Simulation summary

MACE-MPA-0+D3(BJ) (machine-learned potential) run on Bi6 S2 Te7 (No. 12) (remark: without LO-TO splitting) finished: highest zone-center phonon = 214 cm-1
Stillinger-Weber (force field) run on Cd3 S3 Te1 Zn1 (No. 156) (remark: without LO-TO splitting) finished: highest zone-center phonon = 439 cm-1
N12 run on Al1 H5 Na2 (No. 123) (remark: without LO-TO splitting) finished: highest zone-center phonon = 1926 cm-1
PBEsol run on ordered Cd₀.₅Zn₀.₅Pd (No. 225) (remark: without LO-TO splitting) finished: highest zone-center phonon = 188 cm-1
MACE-MPA-0 (machine-learned potential) run on Al4 N1 P1 Sb2 (No. 121) (remark: without LO-TO splitting) finished: highest zone-center phonon = 527 cm-1
PBEsol run on Ca2 Cd1 O6 Se1 (No. 225) (remark: without LO-TO splitting) finished: highest zone-center phonon = 782 cm-1
r²SCAN+D3(BJ) run on C₁₃H₁₀N₄S₅ (No. 5), at 1 GPa (remark: without LO-TO splitting) finished: highest zone-center phonon = 3400 cm-1
PBEsol run on Al1 H3 (No. 167), at 10 GPa (remark: without LO-TO splitting) finished: highest zone-center phonon = 2004 cm-1
HSE12 run on CaCuZnGe2 (I-4m2) (remark: without LO-TO splitting) finished: highest zone-center phonon = 261 cm-1
r2SCAN run on orthopyroxene MgGeO₃, -0.75% biaxial strain in the (001) plane (remark: without LO-TO splitting) finished: highest zone-center phonon = 925 cm-1 [measured: unstrained MgGeO3 (Pbca): highest zone-centre phonon = 903 cm⁻¹ (powder, micro-Raman spectroscopy)]
MACE-MPA-0 (machine-learned potential) run on LiO4Cl (P42/nmc) (remark: without LO-TO splitting) finished: highest zone-center phonon = 1063 cm-1
PET-OMat-S (machine-learned potential) run on HfNbV2N4 (P4/mmm) (remark: without LO-TO splitting) finished: highest zone-center phonon = 620 cm-1
r2SCAN run on Al1 Fe4 Hf5 (No. 123) (remark: doubtful; without LO-TO splitting) finished: highest zone-center phonon = 286 cm-1
PBEsol run on Cs2 F4 I2 Sn1 (No. 139) (remark: without LO-TO splitting) finished: highest zone-center phonon = 497 cm-1
HSE06 run on MgZnSi (P63/mmc) (remark: without LO-TO splitting) finished: highest zone-center phonon = 348 cm-1
PBEsol run on Ca2WTiO6 (C2/m) (remark: without LO-TO splitting) finished: highest zone-center phonon = 765 cm-1